DFT results

crystal, symmetry, case, functional, calculated band gap [eV], lab value
Ni3Pb4, C2/m, cell parameters taken from Ni3Sn4, DFT-PBEsol, 0.00, -
Sc5Ni, C2/m, -, DFT-HSE06, 0.00, -
La3FeIn, Pm-3m, -, PBEsol+SOC, 0.00, -
Mn3P, I-4, +0.8% axial strain in the [001] direction, PBEsol+DMFT, 0.00, "unstrained Mn3P (I-4): band gap = 0 eV (a metal, no gap)"
YScIn2N4, I-4m2, cell parameters taken from YScGa2N4, r2SCANh, 2.50, -
C14H24Si2, C2/m, at 1.5 gigapascals, HSE06+D3, 5.56, -
TiSi3NbC5, P3m1, -, DFT-HSE06, 0.00, -
Pt2MnGa, Fm-3m, -, DFT-r2SCAN, 0.00, -
VInO3, P6_3/mmc, cell parameters taken from VGaO3, r2SCAN+rVV10, 0.00, -
InAlPSb, P3m1, -, PBE0-1/3, 1.96, -
La3In3ZrTe8, R-3m, cell parameters taken from Y3In3ZrTe8, DFT-PBEsol, 0.00, -
C14H24N2NiO15P4, C2/c, -, DFT-HSE06, 4.09, -